Calculated properties

Ca$_6$Sc$_2$O (space group Fm$\bar{3}$m) / DFT (PBEsol) / formation enthalpy: -0.42 eV/atom
Ti$_2$Nb$_2$CrN$_5$ (space group R$\bar{3}$m), ordering with R$\bar{3}$m symmetry, 14% of pairs unlike / MACE-MPA-0 (machine-learned potential) / formation enthalpy: -1.17 eV/atom
Sr$_2$Lu$_2$O$_5$ (space group P4/mmm) / WC / formation enthalpy: -3.31 eV/atom
Cu$_2$GeS$_3$ (space group Cm), chemically ordered, Cm / PET-MAD-S 1.6 (machine-learned potential) / formation enthalpy: -0.34 eV/atom; vs expt.: Cu2GeS3 (Cc): formation enthalpy = -213.7 kJ/mol (298 K, EMF with Cu4RbCl3I2 solid electrolyte)
L12 Fe$_3$Pt (space group Pm$\bar{3}$m) / BEEF-vdW / formation enthalpy: -0.08 eV/atom
La$_2$SnN$_2$Se$_2$ (space group I4/mmm) / RPA@r2SCAN / formation enthalpy: -1.32 eV/atom
RhAg$_6$ (space group I4/mmm) / DFT (r2SCAN) (remark: doubtful: it includes the strain energy of another functional's geometry) / formation enthalpy: 0.10 eV/atom
B$_2$Al$_3$N$_3$P$_2$ (space group R3m) / SevenNet-0 (machine-learned potential) / formation enthalpy: -0.56 eV/atom
ScPd6Bi (space group P4/mmm) / BEEF-vdW / formation enthalpy: -0.54 eV/atom
CuAgCdSiSe$_2$Te$_2$ (space group P1) / PET-MAD-S 1.6 (machine-learned potential) / formation enthalpy: -0.34 eV/atom
Nb$_3$VSi$_2$Sn$_2$ (space group P$\bar{6}$m2) / DFT (r2SCAN) / formation enthalpy: -0.19 eV/atom
NiS2F2 (space group C2/m) / rev-vdW-DF2 / formation enthalpy: -0.86 eV/atom
MgSc$_2$Ni (space group P4/mmm) / BEEF-vdW / formation enthalpy: -0.29 eV/atom
BaNi$_2$Si (space group Pmmn) / WC (remark: doubtful: it includes the strain energy of another functional's geometry) / formation enthalpy: -0.50 eV/atom
HfTa$_3$C$_3$Si (space group R3m) / hybrid DFT (HSE06) (remark: doubtful: it includes the strain energy of another functional's geometry) / formation enthalpy: -0.69 eV/atom
ScAs (space group P6$_3$/mmc) / revTPSS / formation enthalpy: -1.38 eV/atom; vs expt.: ScAs (Fm-3m): formation enthalpy = -268 kJ/mol (298 K, thermochemical tables)